First-principles data

* orthorhombic GeS, isolated sheet, 2-layer: rev-vdW-DF2 IP 5.1 eV [observed: GeS (orthorhombic (GeS-type, Pnma)): ionisation energy = 5.7 eV (photoemission)]
* AgSr2O4(001) (I4/mmm), t_film = 18.7 Å: WC calculated band gap Eg 0.0 eV
* alpha-PbO2-type GeO2(100), t_film = 8.6 Å: LAK (remark: doubtful: it includes the strain energy of another functional's geometry) specific surface energy 1.9 J/m²
* diaspore-type ScHO2(010), t_film = 6.5 Å: LDA E_vac − E_CBM 2.4 eV
* alpha-SnS(010) (Pnma), t_film = 4.0 Å: HSE06 IP 5.5 eV [observed: SnS (Pnma): ionisation energy = 4.71 eV (single crystal, 300 K, XPS)]
* La3Ni2B2N3 (I4/mmm): PBEsol volume per atom 14 Å^3/atom [observed: volume = 14.38 Å³/atom (diffraction)]
* ordered ZnS0.5Se0.5(11-20) (P3m1), t_film = 3.9 Å: PBE average nearest-neighbor distance 2.304 angstrom, extent of the slab's atomic coordinates along the surface normal 2.497 angstrom, minimum interatomic distance 2.268 angstrom
* BeSe (P63mc), Bi incorporated on the Se sublattice, (0001)-oriented, in-plane biaxial strain of -3%, 1 of 18 sites doped: PBEsol lattice parameter a 3.511 angstrom, lattice parameter c 6.120 angstrom, average nearest-neighbor distance at the 4-coordinate dopant site 2.397 angstrom, change in cell volume per atom 1.379 %
* Al3Cu(111) (Pm-3m), t_film = 6.7 Å: r²SCAN average nearest-neighbor distance 2.685 angstrom, extent of the slab's atomic coordinates along the surface normal 4.521 angstrom, minimum interatomic distance 2.640 angstrom
* ZnIn2Se4 (I-4), neutral In vacancy (site 2 of 2), under -1% of biaxial strain in the (001) plane, 35-atom cell, from the pure elements: PBEsol+D3(BJ) (remark: doubtful: it includes the strain energy of another functional's geometry) formation energy E_f 3.6 eV
* Mg2ZnPAs (P3m1), neutral P vacancy, 30-atom cell: PBE calculated largest Eg near the Fermi energy 0.607 eV, calculated HOMO-LUMO energy gap ΔEHL 0.000 eV
* ordered AlP0.5As0.5 (R-3m): PBE E_f -0.3 eV per atom
* ordered Cd0.75Hg0.25Te(010) (Cm), t_film = 11.5 Å: PBEsol average nearest-neighbor distance 2.778 angstrom, extent of the slab's atomic coordinates along the surface normal 9.617 angstrom, minimum interatomic distance 2.741 angstrom
* 1T-SnSe2 (P-3m1), sheet, 5 layers: LDA average electron effective mass 0.32 m_e
* CsSbF6(11-20) (R-3), t_film = 4.1 Å: revPBE+D3 calculated band gap Eg 4.5 eV
* Te (P3121), (0001) surface, 8.0 Å film: PW91+SOC (remark: doubtful: it includes the strain energy of another functional's geometry) specific surface energy 0.5 J/m²